Calculated properties

Q: What does DFT-r2SCAN give for EuSr3N2Cl2 (space group Cm)?
A: The highest magnetic moment on any atom is 6.66 μ_B, the μ0M is 0.45 T and the FM stabilisation energy against the most favourable competing order is 1 meV per magnetic atom.

Task: estimate the r2SCAN+U result for Co4InO8 (space group F-43m).
Answer: mass per unit volume 5.82 g/cm³ and energy above the convex hull of competing phases 109 meV per atom

Q: What does r2SCAN+U give for Cs2NiO4 (space group C2/c)?
A: The volume per atom is 22 Å³ per atom.

Q: What does DFT-PBE give for MnPtSi (space group Pnma)?
A: The magnetic moment per atom is 1.0 Bohr magnetons per atom.
When it is measured, the saturation moment per atom is 1 μB (orthorhombic TiNiSi-type, in a saturating field, 2 K, pulsed-field magnetisation up to 600 kOe).